DFT results

GeSe, atomically thin sheet / DFT (PBE) / calculated bandgap: 0.88 eV
K₃MoF₆ [Fm3̄m] / LAK / me*: 0.56 m₀
ZrFe₆Ge₆ [P6/mmm] / TPSS / net spin moment: 0.92 μ_B/atom
CdI2-type HfS₂ / PBE+D3(BJ) / bulk modulus: 40 GPa; vs expt.: bulk modulus = 31.9 GPa
Sc₂In₃Al₃N₈ [Cmm2] / DFT (PBEsol) / me*: 0.24 m₀
SnWO5 [Cc], -1% uniaxial strain along [010] / r2SCAN meta-GGA / maximum first-shell bond length around tin: 2.241 Å / mean transverse strain ε_trans: 0.267 %
β-TaNO [P21/c], -2.4% uniaxial strain along [001] / r2SCAN meta-GGA / maximum first-shell bond length around tantalum: 2.150 Å / mean transverse strain ε_trans: 0.568 %
β-Mn₂V₂O₇ [C2/m], +3% [100] uniaxial strain / SevenNet-0 (machine-learned potential) / average volume per atom: 13.6 Å³ per atom; vs expt.: unstrained Mn2V2O7 (C2/m): volume = 12.85 Å³/atom (diffraction)
YScN₂ [C2/m] / DFT (PBE) / unit-cell parameter a: 11.06 Å / b-axis length: 3.339 Å / c: 5.800 Å / ρ: 5.097 g/cc / ⟨dNN⟩: 2.304 Å
MgZnGe₂O₆ [R3] / HSE06@PBE / calculated bandgap: 4.89 eV
ordered Sn₀.₂₅Si₀.₇₅O₂ [C2], under biaxial strain of -3.6% in the (001) plane / DFT (PBEsol) / average volume per atom: 14.6 Å³ per atom
MnGa2O4 [Fd-3m] / DFT (PBEsol) / average volume per atom: 10.7 Å³ per atom
Cr₂MoN₃ [P6̄2c] / DFT (PBEsol) / near-Fermi-level density of states (DOS, window half-width ≈ 0.4 eV): 0.676 states/eV per atom / spin polarization near EF: 13.45 % / largest atomic spin magnetic moment: 0.822 μB
ordered PbS₀.₅Te₀.₅ [Pm] / DFT (PBEsol) / calculated minimum direct band gap: 0.481 eV
W₃MoSe₄Te₄ [Pmm2], uniaxial strain ∥ [001]: +2%, transverse dimensions constant / DFT (PBEsol) (remark: doubtful) / me*: 0.47 m₀
AlN [Fm-3m] / PBE+SOC / calculated bandgap: 4.60 eV; vs expt.: AlN (adamantine, P63mc): band gap = 6.2 eV (300 K)